With DFT-r2SCAN, we obtain for Mo6CuAl (Pm-3) a density of 9.290 g/cm³, a mean distance to the nearest neighbour of 2.517 Å, a lattice constant a of 4.920 Å and a mean distance from the Cu site to its 12 nearest neighbours of 2.755 Å.

With DFT-HSE06, we obtain for In4As3P (Cm, monoclinic) a calculated smallest direct gap of 0.641 eV.

With MS2, we obtain for MgSn (P-6m2, hexagonal) (remark: doubtful) a mean Fermi velocity of 12.89 10⁵ m/s.

With DFT-r2SCAN, we obtain for HfTiZn2 (P4/mmm, tetragonal) a volume of 17 Å³ per atom.

With DFT-PBEsol, we obtain for In4AlP4As (Imm2) an electron effective mass of 0.07 electron masses.

With DFT-r2SCAN, we obtain for BaIr2P2 (I4/mmm, tetragonal) a volume of 20 Å³ per atom. When it is measured, the volume is 19.58 Å³/atom (diffraction).

With MACE-MPA-0 (machine-learned potential), we obtain for LuSc3Ti2Co6 (Cm, monoclinic) a shear modulus (Hill average) of 50.80 GPa, a Young's modulus (Hill average) of 133.2 GPa, a highest zone-centre vibration of the computed cell of 262.7 cm⁻¹, an energy of mixing from Sc2TiCo3 and Lu2TiCo3 in the Cmmm structure of 6.025 meV/atom, a Poisson's ratio (Hill average) of 0.311 and a longitudinal speed of sound in a polycrystal of 5.114 km/s.

With DFT-r2SCAN, we obtain for L12 FePd3 (Pm-3m) (at 2.5 GPa) a lowest optical phonon at the zone centre (negative if imaginary) of 135.1 cm⁻¹.